Computed values

When Mg6LaSc (#123) is calculated with DFT-r2SCAN, the volume is 24.5 Å³ per atom. When Ta3C2Si (#194) is calculated with DFT-HSE06, the volume is 12.7 Å³ per atom. When BaCu2O2 (#141) (at a pressure of 9 GPa) is calculated with PET-MAD-S 1.6 (machine-learned potential), the volume is 14.9 Å³ per atom. In the lab, BaCu2O2 (I41/amd) at ambient pressure shows a volume of 16.48 Å³/atom (diffraction). When Sn3SSe5 (#156) is calculated with rev-vdW-DF2, the volume is 26.3 Å³ per atom. We ran r2SCAN+rVV10+SOC on La3Y3InGa2Ge3 (#5) ((001) in-plane biaxial strain of +3%) and found that its volume is 27.1 Å³ per atom. When B19 NbPt is calculated with mBEEF, the volume is 15.7 Å³ per atom. We ran DFT-PBEsol on LiCaSb (#129) and found that its volume is 24.3 Å³ per atom. When HfRuP (#189) is calculated with DFT-PBEsol, the volume is 14.6 Å³ per atom. When HfGeO4 (#113) is calculated with PET-OMAD-S (machine-learned potential), the volume is 10.9 Å³ per atom. When HfGeO4 (I41/a) is measured, the volume is 10.34 Å³/atom (diffraction). We ran mBEEF on SnPb3Se3Te (#160) and found that its volume is 35.2 Å³ per atom. We ran DFT-r2SCAN on KAlO2 (#92) and found that its volume is 14.6 Å³ per atom. Experiment gives KAlO2 (Pbca) a volume of 14.35 Å³/atom (300 K, diffraction). We ran SCAN on HfIr (P4/mmm) and found that its volume is 16.7 Å³ per atom. When ZrS2 (#166) ((0001) in-plane biaxial strain of -2%) is calculated with r2SCAN+D3(BJ), the volume is 22.3 Å³ per atom. When SbS2 (C2/m) (-0.5% biaxial strain in the (001) plane) is calculated with HSE06+D3(BJ), the volume is 21.4 Å³ per atom. When W4V2CN5 (P3m1) is calculated with PET-OMAD-S (machine-learned potential), the volume is 9.5 Å³ per atom. When Cd4SSeTe2 (#156) is calculated with DFT-PBEsol, the volume is 30.1 Å³ per atom. We ran DFT (LDA) on Ti2CAs (P63/mmc) and found that its volume is 12.6 Å³ per atom. We ran DFT-PBEsol on Ca3Ir2Au (#123) and found that its volume is 20.0 Å³ per atom. We ran DFT-PBEsol on WAlS4 (#12) and found that its volume is 17.7 Å³ per atom. When Sc2Se2Te (#71) is calculated with PET-OMAD-S (machine-learned potential), the volume is 25.7 Å³ per atom. We ran DFT-r2SCAN on Li2AlCoO4 (#10) and found that its volume is 8.0 Å³ per atom. When Ta2FeCoNi4 (#65) is calculated with DFT-r2SCAN, the volume is 12.2 Å³ per atom. When InGaAlBSb4 (#6) is calculated with DFT (LDA), the volume is 26.6 Å³ per atom. We ran SevenNet-l3i5 (machine-learned potential) on Sn4Pb2SiC (I-4) and found that its volume is 29.5 Å³ per atom. We ran vdW-DF-cx on FrKI2 (#166) and found that its volume is 51.2 Å³ per atom. When S (#67) (at a pressure of 4 GPa) is calculated with HSE06+D3, the volume is 20.6 Å³ per atom. Experiment gives S (Fddd) at ambient pressure a volume of 25.52 Å³/atom (diffraction). When CaPd2AsP3 (#44) ((001) in-plane biaxial strain of -1.2%) is calculated with DFT-r2SCAN, the volume is 19.5 Å³ per atom. We ran r2SCAN+rVV10 on VSnSSe3 (#8) and found that its volume is 23.0 Å³ per atom. We ran DFT-r2SCAN on Zn5SeTe4 (#82) and found that its volume is 27.3 Å³ per atom. When MoRu3Si2 (#123) is calculated with DFT-r2SCAN, the volume is 13.1 Å³ per atom. We ran mBEEF on FrTl2NbSe2S2 (#42) and found that its volume is 35.3 Å³ per atom. When Nb4InAlC2 (#187) is calculated with DFT-r2SCAN, the volume is 15.2 Å³ per atom.